DFT results

Experimentally, unstrained Mg2Si (Fm-3m) has a volume of 21.22 Å³/atom (diffraction). PBEsol+D3(BJ) predicts that Mg2Si (Fm-3m) (biaxial ε∥ = +1%, (111) plane) has a mean atomic volume of 21 Å³/atom. HSE gives TiTaC (P21/m) a mean atomic volume of 13 Å³/atom.